{"compound": "K2ScTlCl6", "space_group": "R3, no. 146", "method": "DSH", "calculated width of the largest electronic gap close to EF [eV]": 7.139, "calculated HOMO-LUMO gap [eV]": 7.139}
{"compound": "MgAg6Al", "space_group": "P-6m2, no. 187", "system": "neutral vacant Ag site (VAg) (site 2 of 2), calculated in a cell of 24 atoms", "method": "r2SCAN", "remark": "doubtful", "density of states within about 0.4 eV of the Fermi energy [states/eV per atom]": 0.309}
{"compound": "FeSi-type RuSi", "space_group": "P213", "experimental value": "band gap = 0.31 eV (activated resistivity)", "method": "GW (G0W0@r2SCAN)", "calculated width of the largest electronic gap close to EF [eV]": 0.434, "calculated HOMO-LUMO gap [eV]": 0.434}
{"compound": "ε-Fe2N-type W2C", "method": "HSEsol", "density of states within about 0.2 eV of the Fermi energy [states/eV per atom]": 0.454}
{"compound": "double perovskite NaBa2O6I", "system": "(110) face, 11.7 Å thin film", "method": "PBEsol", "surface formation energy [J/m2]": 0.8}
{"compound": "Al4Zr2C5", "space_group": "R-3m, no. 166", "system": "Pt-on-Al substitution (PtAl) (site 2 of 2), 25% Pt doping", "method": "PBEsol", "density of states within about 0.4 eV of the Fermi energy [states/eV per atom]": 0.167}
{"compound": "ordered Sn0.25Ge0.75", "space_group": "Imm2, no. 44", "method": "PBEsol", "volume per atom [Å3/atom]": 26}
{"compound": "Hg7Se2Te5", "space_group": "Cm", "system": "neutral Hg vacancy (site 7 of 7), 42-atom cell, from the pure elements", "method": "PBEsol", "E_form [eV]": 1.5}